tetragonal TaNiAgZn (P4mm), under 8 GPa
functional: GGA-PBE
density of electronic states g(E) within roughly 0.2 eV on either side of the Fermi level: 0.720 states/eV per atom

orthorhombic PdCuSn₈ (C222), under uniaxial strain of +2.4% in the [100] direction, other dimensions fixed
functional: PW91
density of electronic states g(E) within roughly 0.2 eV on either side of the Fermi level: 0.429 states/eV per atom

C (R-3m), +1% uniaxial strain along [1-100]
functional: rev-vdW-DF2
atomic volume: 9.1 Å3/atom
experimental value: unstrained C (Fd-3m): volume = 5.67 Å³/atom (diffraction)

orthorhombic Rb₂AgVO₄ (Cmc2₁)
functional: PBE+U
unit cell dimension a: 6.083 Å
b: 13.05 Å
cell length c: 8.085 Å

monoclinic TaNbSe₃ (P2₁/m), +3% [010] uniaxial strain
functional: GGA-PBE
longest Ta–X distance (X = first-shell neighbor): 2.737 Å
average strain perpendicular to the loading direction: -0.708 %

Fe2P-type dimanganese phosphide, using the Ru₂P cell parameters
functional: GGA-PBEsol
density of electronic states g(E) within roughly 0.2 eV on either side of the Fermi level: 0.886 states/eV per atom
spin polarisation of the electronic states near the Fermi level: -39.67 %
maximum atom-resolved spin moment: 3.011 μ_B
experimental value: unstrained Mn2P (hexagonal, P-62m): ordered moment = 0.02 μB (for Mn, 4.2 K, Mn I site)

LaAlO3 (I4/mcm), +1% biaxial strain in the (001) plane
functional: GGA-PBE
minimum optical phonon frequency ω_min at the Γ point (imaginary modes negative): -72.99 1/cm
orientationally averaged electronic relative permittivity εr,∞: 4.715
mean long-wavelength refractive index: 2.171
refractive index difference ne − no: 0.029
experimental value: unstrained LaAlO3 (phase not stated): electronic permittivity = 4, refractive index = 4.98 (at 299792 nm, at 1 THz)

hexagonal AlB₅N₆ (P6̄m2)
functional: PBE+D3(BJ)
unit cell dimension a: 2.644 Å
cell length c: 19.67 Å
mass per unit volume: 2.302 g/cm^3
mean nearest-neighbour distance: 1.527 Å